[r²SCAN] L12 Ni₃Sn (Pm-3m): volume per atom = 12.6 Å3/atom; vs expt.: volume 13.03 Å³/atom (diffraction)
[PET-OMAD-S (machine-learned potential)] cubic AgMo₃ (Pm-3m): volume per atom = 15.4 Å3/atom
[LDA] tetragonal GeSiO₄ (I-4): volume per atom = 14.8 Å3/atom
[PBE] zinc-blende gallium(III) nitride: volume per atom = 11.9 Å3/atom; vs expt.: GaN (P63mc): volume 11.52 Å³/atom (diffraction)
[PBEsol] trigonal TaAl (P-3m1): volume per atom = 16.9 Å3/atom
[LDA] rutile zinc difluoride (P4₂/mnm), P = 3 GPa: volume per atom = 10.9 Å3/atom; vs expt.: ZnF2 (P42/mnm) at ambient pressure: volume 11.56 Å³/atom (diffraction)
[PET-MAD-S 1.6 (machine-learned potential)] hexagonal Ta₂NbN₃ (P-6m2): volume per atom = 10.8 Å3/atom
[LDA] cubic Ca₃PCl₃ (Pm-3m): volume per atom = 24.7 Å3/atom; vs expt.: volume 26.22 Å³/atom (diffraction)
[PBEsol] cubic rhodium disulfide (Pa-3): volume per atom = 15.1 Å3/atom; vs expt.: volume 14.40 Å³/atom (diffraction)
[PET-OMAD-S (machine-learned potential)] hexagonal LaYRu₆B₄ (P6/mmm): volume per atom = 13.1 Å3/atom
[r²SCAN] hexagonal ZrRuNb₂N₄ (P-6m2): volume per atom = 10.8 Å3/atom
[LDA] Fe2ZrSi2 (I4/mmm): volume per atom = 13.1 Å3/atom